Simulation summary

Calculations on a (100)-cut slab of FeMnB$_{2}$ (approximately 7 Å thick, indexed in the ordered unit cell, with V on the outermost Fe sites) with PBEsol yield a density of states within about 0.2 eV of the Fermi level of 0.689 states/eV per atom, a spin polarisation near the Fermi level of 6.00 % and a largest spin moment on one atom of 2.454 μB.
With WC, we obtain for the (11-20) surface of CaZn2P2 (space group P-3m1) (6.0 Å film) an ionization potential of 4.27 eV. In the lab, CaZn2P2 (P-3m1) shows an ionisation energy of 5 eV (powder, photoelectron yield spectroscopy).
With HSE06@PBE, we obtain for cubic BAs(110) (11.8-Å-thick slab) an electron affinity of 4.54 eV.
Calculations on a Ca$_{\mathrm{Na}}$ center in Ti$_{2}$LaNaO$_{6}$ (space group I$\bar{4}$2m, No. 121) (1-in-4 replacement) with r2SCAN (remark: doubtful: the moment doesn't fit the electron count, so bands are partly filled on this k-mesh) yield a net spin moment of the cell of 0.551 μB and a largest spin moment on one atom of 0.068 μB.
Calculations on a Ga$_{\mathrm{i}}^{0}$ center in Al$_{3}$GaAs$_{4}$ (space group Amm2, No. 38) (64-atom host supercell, chemical potentials taken from the elemental phases) with BLYP+D3 (remark: doubtful: it includes the strain energy of another functional's geometry) yield a defect formation energy of 3.49 eV.
Calculations on rutile GeO$_{2}$(100) (20.1-Å-thick slab) with rigid-ion Morse (force field) yield a surface energy of 2.10 J/m².
With PW91, we obtain for NaBa2O6Cl (space group Fm-3m) a calculated band gap of 0.98 eV.
With WC, we obtain for AlBN$_{2}$(11$\bar{2}$0) (space group P3m1, No. 156) (7.1-Å-thick slab) (remark: doubtful: it includes the strain energy of another functional's geometry) a surface energy of 1.13 J/m².
With SevenNet-0 (machine-learned potential), we obtain for cubic AlLaO$_{3}$ (space group Pm$\bar{3}$m, No. 221) a volume of 11.1 Å³ per atom. Measurements on AlLaO3 (Pm-3m) find a volume of 11.11 Å³/atom (diffraction).
Calculations on a two-dimensional structure of Hf$_{3}$S$_{2}$Se$_{2}$Te$_{2}$ (space group C2/m, No. 12) (1 monolayer) with PBE+D3(BJ) yield a work function of 4.86 eV.
With PBE, we obtain for a v$_{\mathrm{Mg}}^{0}$ center in rutile MgF$_{2}$ (24-atom supercell at +1.5% (001) epitaxial strain) a mean outward shift of the defect site's first shell of neighbours of 0.181 Å and a largest shift of a host atom of 0.197 Å.
Calculations on a Ge$_{\mathrm{Al}}$ center (site 1 of 2) in Al$_{2}$GaInO$_{6}$ (space group R3, No. 146) (1-in-8 replacement) with PBE yield a lattice constant a of 5.083 Å, a lattice constant c of 13.83 Å, a mean distance from the doped site to its 6 nearest neighbours of 1.968 Å and a change in volume per atom of 1.992 %.
With BLYP, we obtain for a Mo$_{\mathrm{Nb}}$ center in NbTiB$_{2}$ (space group Amm2, No. 38) (1-in-7 replacement) a density of states within about 0.4 eV of the Fermi level of 0.405 states/eV per atom.
With PBEsol, we obtain for Al$_{3}$In$_{2}$P$_{2}$As$_{3}$(11$\bar{2}$0) (space group R3m, No. 160) (6.1-Å-thick slab) a calculated band gap of 0.45 eV.
With PET-OMat-S (machine-learned potential), we obtain for Bi$_{2}$Ca$_{2}$Sr$_{2}$O(100) (space group Imm2, No. 44) (4.8-Å-thick slab) a surface energy of 0.48 J/m².
Calculations on K$_{4}$Ag$_{2}$SbBi (space group Amm2, No. 38) with PET-MAD-S 1.6 (machine-learned potential) yield an energy of formation of -0.47 eV per atom.
Calculations on Sn$_{2}$SiGe$_{3}$(11$\bar{2}$0) (space group P3m1, No. 156) (H-terminated 4.2 Å slab) with PBE yield a surface energy relative to the bulk and H2 molecules of 0.288 J/m².
Calculations on the (100) surface of LiCoPO4 (space group I-4) (4.8 Å film) with PET-OMat-S (machine-learned potential) yield a surface energy of 0.55 J/m².
Calculations on Mo$_{2}$CSi(100) (space group Pmn2$_{1}$, No. 31) (7.5-Å-thick slab) with r2SCAN yield a surface energy of 2.66 J/m².
Calculations on Ga2CS (space group R3m) with PET-OMAD-S (machine-learned potential) yield an energy of formation of -0.07 eV per atom.
Calculations on a sheet of PbSnO2 (space group P4mm) (5 layers) with rev-vdW-DF2 yield a cleavage energy of 0.78 J/m².
With WC, we obtain for the neutral cadmium vacancy (V_Cd) (3-fold site) in BaCd2CSe (space group P3m1, #156) (biaxially strained by -1% in the (0001) plane (ordered-cell indices), supercell of 30 atoms) (remark: doubtful: the moment doesn't fit the electron count, so bands are partly filled on this k-mesh) a net spin moment of the cell of 1.556 μB and a largest spin moment on one atom of 0.440 μB.
With PBE, we obtain for Pd$_{2}$Pt$_{2}$GeSi$_{3}$ (space group Pm, No. 6) (with -1.6% equibiaxial strain parallel to (001) in the ordered crystal's frame) a density of states within about 0.4 eV of the Fermi level of 0.285 states/eV per atom.
With SevenNet-l3i5 (machine-learned potential), we obtain for double perovskite TaScBa$_{2}$O$_{6}$ an energy of formation of -3.19 eV per atom.